Calculated properties

Mo6Co7 (R-3m), +0.8% biaxial strain in the (0001) plane by SevenNet-l3i5 (machine-learned potential) -> volume per atom 12.9 Å^3/atom [observed: unstrained Mo6Co7 (R-3m): volume = 12.90 Å³/atom (diffraction)]